hybrid DFT (HSE06) gives TlSe-type TlInS$_{2}$ [I4/mcm] a computed least direct gap of 1.40 eV, a computed band gap with spin-orbit coupling of 1.18 eV and a computed least direct gap with spin-orbit coupling of 1.18 eV. Measurements on TlInS2 (layered, C2/c) find a smallest direct gap of 2.58 eV (10 K, absorption and reflection spectroscopy) and a band gap of 2.28 eV (fundamental absorption edge).
DFT (r2SCAN) predicts that ZnScGaO4 [Imma] has a formation energy of -2.56 eV/atom.
r2SCAN+U gives Sr2AlMoO6 [I4/mmm] a mean electron effective mass of 1.10 m_e.
DFT (r2SCAN) predicts that CuAu$_{5}$ [P$\bar{6}$2m] has a unscreened plasma energy of free electrons of 8.25 eV, a least unscreened plasma energy over polarisations of 8.14 eV, a plasmonic quality −ε1/ε2 at 633 nm of 1.0, a sunlight absorbed by an opaque piece of 22 %, a daylight through a 10 nm film of 40 % and a width of hyperbolic range of 0.00 eV.
hybrid DFT (HSE06) predicts that KMn(CO$_{3}$)F [P$\bar{6}$c2] has a computed least direct gap of 5.44 eV.
r2SCAN+rVV10 shifted to the HSE06 gap gives Ba$_{2}$CaIn$_{2}$P$_{4}$ [C2/m] a computed onset above band gap of 0.29 eV, an onset of direct absorption at 10 per μm of 2.32 eV, a direct absorption at 589 nm of 7.1 per μm and an efficiency of an ideal solar cell 0.5 μm thick by direct absorption of 24.4 %.
DFT (r2SCAN) predicts that RhO(PO$_{4}$) [C2/c] has an electrons per atom (filled shells, Rh 4d) of 6.7, a band centre from the Fermi level (filled shells, Rh 4d) of -4.06 eV, an electrons per atom (filled shells, P 3p) of 1.0, a band centre from the Fermi level (filled shells, P 3p) of -5.69 eV, an electrons per atom (filled shells, O 2p) of 4.8 and a band centre from the Fermi level (filled shells, O 2p) of -3.60 eV.
DFT (r2SCAN) gives La$_{12}$Ni$_{6}$Au [Im$\bar{3}$] a nearest neighbours (Ni–Ni) of 2.58 Å, a nearest neighbours (La–Ni) of 2.74 Å and a nearest neighbours (La–Au) of 3.60 Å.
hybrid DFT (HSE06) predicts that Si$_{2}$PoSe$_{3}$ [Cm] has a computed least direct gap of 1.88 eV, a computed band gap with spin-orbit coupling of 1.73 eV and a computed least direct gap with spin-orbit coupling of 1.90 eV.
DFT (r2SCAN) predicts that Ce3NbO4S3 [Pbam] has a mean electron effective mass of 2.20 m_e.
DFT (r2SCAN) gives CsRbPb2F6 [Amm2] a mean electron effective mass of 0.68 m_e.
DFT (r2SCAN) predicts that Ba$_{8}$Pd$_{2}$PtIn [P2/m] has a nearest neighbours (Ba–Pt) of 3.11 Å, a nearest neighbours (Ba–Pd) of 3.19 Å and a nearest neighbours (Ba–In) of 3.47 Å.